Calculated properties

When RbC₂O₂ (space group #12) (in the unit cell of CsC₂O₂) is calculated with DD-RSH-CAM, the calculated electronic band gap is 6.35 eV. When Cu₂ZrSe₃ (space group #12) is calculated with HSE06, the calculated electronic band gap is 1.10 eV. When K₄Cu₄Se₃S (space group #44) is calculated with r2SCAN0, the calculated electronic band gap is 2.18 eV. When Ag₂CaPbCl₆ (space group #146) is calculated with DD-RSH-CAM, the calculated electronic band gap is 6.09 eV. We ran PBEsol on ScBiS₂ (space group #15) (uniaxially strained by -1.6% along [010]) and found that its calculated electronic band gap is 0.00 eV. When BN (space group #187) is calculated with DD-PBE0, the calculated electronic band gap is 6.47 eV. Experiment gives it an optical gap of 6.04 eV (deep-UV cryogenic micro-photoluminescence of the exciton). We ran r2SCAN on Re₅Ga (space group #65) (+3% biaxial strain in (100), no Poisson relaxation) and found that its calculated electronic band gap is 0.00 eV. When BaIrNiCu (space group #160) (biaxially strained by +1.6% in the (0001) plane) is calculated with LDA, the calculated electronic band gap is 0.00 eV.